Computed values

formula & symmetry & case & method & remark & result & measured \\
\hline
Au2CuAl & P4/mmm & - & DFT (PBEsol) & - & volume 15.0 Å³ per atom & - \\
LuH2S2Cl & P21/m & - & mBJ & - & conduction-band effective mass 0.76 mₑ & - \\
tetragonal BeCu2 & I4/mmm, No. 139 & - & hybrid DFT (HSE06) & without LO-TO splitting & ω_max(Γ) 443 cm⁻¹ & - \\
rhombohedral NaLiSn2I6 & R3, No. 146 & - & HISS+SOC & - & calculated E_g^dir 2.524 eV; Voigt–Reuss–Hill shear modulus 4.05 GPa; isotropic Young's modulus in the Voigt–Reuss–Hill (VRH) scheme 10.45 GPa; C11 13.53 GPa; C12 6.95 GPa; C13 5.25 GPa & - \\
orthorhombic MgSiAs2 & Pna21, No. 33 & - & DFT (r2SCAN) & - & formation enthalpy -0.42 eV/atom & - \\
trigonal InGa3Te3S & P3m1, No. 156 & at 2 GPa & rVV10 & - & lowest ω_opt(Γ) (< 0 if imaginary) 23.41 cm⁻¹ & - \\
hexagonal HfNb5N6 & P-6m2, No. 187 & - & r2SCAN+SOC & - & volume 10.8 Å³ per atom & - \\
Zn2STe & R3m & - & DFT (PBEsol) & - & lowest ω_opt(Γ) (< 0 if imaginary) 34.25 cm⁻¹ & - \\
pseudowollastonite-type SrSiO3 & - & +1.6% biaxial strain in the (100) plane & DFT (PBEsol) & - & volume 15.0 Å³ per atom & unstrained SrSiO3 (C2/c): volume 14.92 Å³/atom (293 K, diffraction) \\
rhombohedral Ta2NiAl3 & R-3m, No. 166 & - & MACE-MPA-0 (machine-learned potential) & - & C44 108.5 GPa; VRH Poisson's ratio 0.250; v_L (polycrystal) 6.012 km/s; v_t (polycrystal) 3.473 km/s; Debye temperature (elastic) 467.6 K & - \\
orthorhombic HgZn2SeTe2 & Imm2, No. 44 & +1% uniaxial strain along [010], other dimensions held & DFT (PBEsol) & without LO-TO splitting & ω_max(Γ) 191 cm⁻¹ & - \\
Ca2SnO4 & Pbam & - & DFT (PBEsol) & without LO-TO splitting & ω_max(Γ) 600 cm⁻¹ & - \\
TaIr5 & Cmmm & -0.75% biaxial strain in the (001) plane & DFT (r2SCAN) & - & lowest ω_opt(Γ) (< 0 if imaginary) 115.5 cm⁻¹ & - \\
hexagonal Al2TeSe & P-6m2, No. 187 & - & r2SCAN+D3(BJ) & - & conduction-band effective mass 0.55 mₑ & - \\
monoclinic Se2S & C2, No. 5 & -1.2% biaxial strain in the (010) plane & r2SCAN+D3(BJ) & - & volume 26.0 Å³ per atom & - \\
KGeSb & R3m & - & PET-OMat-S (machine-learned potential) & - & C44 13.11 GPa; VRH Poisson's ratio 0.241; v_L (polycrystal) 3.397 km/s; v_t (polycrystal) 1.984 km/s; Debye temperature (elastic) 203.7 K & - \\